Task: estimate the LDA result for the (010) AlBN2 surface (space group Cm, monoclinic) (thickness t = 4.1 Å).
Answer: ionization potential (IP) 5.12 eV

Task: estimate the HSE06 result for Cr substituting for Mn in Ba2MnO3 (space group C2/c) (1 in 4) (remark: not the ground state).
Answer: theoretical widest band gap in the vicinity of the Fermi level 2.088 eV, theoretical HOMO-LUMO energy gap ΔEHL 2.088 eV, net spin magnetisation per cell 19 Bohr magnetons and largest single-site spin moment (m_max) 3.908 Bohr magnetons

Task: estimate the PBE+D3(BJ) result for the (010) ClCu2I surface (space group Pmc21, orthorhombic) (thickness t = 21.0 Å).
Answer: conduction band minimum below the vacuum level 3.54 eV

Task: estimate the HSE06@PBE result for the (110) zinc-blende BP surface (space group F-43m, cubic) (thickness t = 11.3 Å).
Answer: conduction band minimum below the vacuum level 4.92 eV

Q: What does PBEsol give for the (001) theta-Al2O3 surface (thickness t = 5.5 Å)?
A: The ionization potential (IP) is 6.65 eV.

Task: estimate the PBEsol0 result for Vac_{Si}^0 in thortveitite-type O7Si2Y2 (calculated in a cell of 33 atoms).
Answer: theoretical HOMO-LUMO energy gap ΔEHL 3.516 eV, net spin magnetisation per cell 4 Bohr magnetons and largest single-site spin moment (m_max) 0.908 Bohr magnetons

Task: estimate the PBE+D3(BJ) result for a 2D slab of GaS (space group P63mc, hexagonal) (3 layers thick).
Answer: ionization potential (IP) 5.83 eV
In the lab, GaS (P63/mmc) shows an ionisation energy of 6.5 eV (ultraviolet photoemission in ultrahigh vacuum).

Task: estimate the revTPSS result for the (10-10) HgS surface (space group P63mc, hexagonal) (thickness t = 7.2 Å).
Answer: ionization potential (IP) 5.11 eV
Measurements on HgS (phase not stated) find an ionisation energy of 5.9 eV (photoelectric threshold).

Q: What does PBEsol give for Al4Ni3 (space group C2/m, monoclinic)?
A: The cell length a is 11.24 Å, the unit cell dimension b is 3.843 Å, the c lattice constant is 4.770 Å, the crystal density is 4.809 g/cm3, the mean distance to the closest neighbouring atom is 2.394 Å and the β angle of the conventional unit cell is 107.9 °.

Q: What does PBEsol give for Li4RhH4 (space group I4/m)?
A: The cell length a is 6.248 Å, the c lattice constant is 4.070 Å, the crystal density is 2.815 g/cm3, the mean distance to the closest neighbouring atom is 1.811 Å and the shortest interatomic distance is 1.703 Å.
In experiments on Li4RhH4 (I4/m), a = 6.36 Å (single crystal, single-crystal X-ray precession photographs) and the density is 2.707 g/cm³ (tetragonal, single crystal, single-crystal X-ray diffraction).

Q: What does PBEsol give for In_{Zn} (site 5 of 6) in S5SeZn6 (space group P3m1, trigonal) (substitution level 1/18) (remark: doubtful: the moment doesn't fit the electron count, so bands are partly filled on this k-mesh)?
A: The net spin magnetisation per cell is 0.875 Bohr magnetons and the largest single-site spin moment (m_max) is 0.216 Bohr magnetons.

Q: What does rev-vdW-DF2 give for the (11-20) Al3AsInSb3 surface (space group R3m, rhombohedral) (thickness t = 4.3 Å) (remark: doubtful: it includes the strain energy of another functional's geometry)?
A: The surface energy γ is 0.78 J/m^2.

Q: What does AM05 give for the (010) Ge2Pt surface (space group Pnnm, orthorhombic) (thickness t = 15.5 Å)?
A: The work function Φ is 4.55 eV.

Task: estimate the PBEsol result for a 2D slab of MoSTe (remark: doubtful).
Answer: ionization potential (IP) 4.50 eV

Task: estimate the PBEsol result for a (110) film of PtNi2 (about 8 Å thick ({100} on the underlying cubic axes), with Fe for the outermost Pt).
Answer: magnetization M 0.99 Bohr magnetons per atom

Task: estimate the PBE result for Al_{Ge} in Ge3N4 (space group I-43d, cubic) (substitution level 1/12).
Answer: cell length a 6.903 Å, ⟨d⟩ from the doped site to its 4 NNs 1.879 Å and change in average atomic volume 0.253 %

Q: What does PBE give for diamond cubic Si?
A: The volume per atom is 20.4 Å3/atom.
In experiments on it, the volume is 20.02 Å³/atom (diffraction).

Task: estimate the MACE-MPA-0 (machine-learned potential) result for Vac_{Si}^0 (4-fold site) in GeN4Si2 (space group Imma, orthorhombic) (vs. pure elements, 56 atoms/cell).
Answer: formation energy 6.40 eV

Q: What does r2SCAN give for As4Si3 (space group P-43m, cubic)?
A: The formation enthalpy is -0.06 eV per atom.

Q: What does PBE give for Pb_{Sb} (6-fold site) in GeSb4Te4 (space group P-3m1, trigonal) (substitution level 1/16)?
A: The cell length a is 4.324 Å, the c lattice constant is 17.65 Å, the ⟨d⟩ from the doped site to its 6 NNs is 3.204 Å and the change in average atomic volume is 0.119 %.

Task: estimate the r2SCAN result for the (110) surface of HfZr2N3 (space group I4/mmm) (4.6 Å film).
Answer: work function Φ 2.50 eV

Q: What does EAM (force field) give for Co2FeNi2Pd3 (space group Pm, monoclinic)?
A: The bulk modulus is 165 GPa.

Task: estimate the r2SCAN result for HgN2Si (space group P3m1, trigonal) (remark: doubtful: it includes the strain energy of another functional's geometry).
Answer: formation enthalpy 0.17 eV per atom

Q: What does PBEsol give for LiCrPBr (space group P3m1)?
A: The formation enthalpy is -0.63 eV per atom.